First-principles data

Crystal; Symmetry; System; measured; Theory; Remark; Workfunction [eV]
MoReS3Se; Pm; two-dimensional structure, 1 layer; -; PBE+D3(BJ); doubtful; 4.54
TiWC; P3m1; (11-20)-oriented surface, 6.0 Å film; -; PBE; -; 3.67
W2MoSi4Ge2; C2; (001) surface, 6.7 Å film; -; HSEsol; -; 4.46
NiFe; P-6m2; (11-20) surface, 6.2 Å film; -; r2SCAN+rVV10; -; 4.21
PtGa; -; (001)-oriented slab, about 8 Å thick, with Al for the outermost Pt; -; PBE; doubtful; 4.04
β-molybdenum(IV) telluride; -; two-dimensional structure, 1 layer; MoTe2 (1T' (monoclinic), P21/m): work function = 4.5 eV (film, UPS); PBE+D3(BJ); -; 4.41
L12 AuTi3; -; (111)-oriented surface, 13.9 Å film; -; PBE; -; 4.22
AuIn2; P4/nmm; (100)-oriented surface, 3.5 Å film; -; PBE; -; 3.94
α-tungsten monoboride; -; (110)-oriented surface, 5.6 Å film; -; r2SCAN; -; 4.76
CsCl-type MnRh; -; (110)-oriented surface, 8.5 Å film; -; PBEsol; -; 4.68
TaWSi4; Cmmm; (010)-oriented surface, 15.9 Å film; -; r2SCAN+SOC; -; 4.29
W3Ge2Si4; -; (100)-oriented slab, about 12 Å thick ({112} on the underlying tetragonal axes); -; LDA; -; 4.90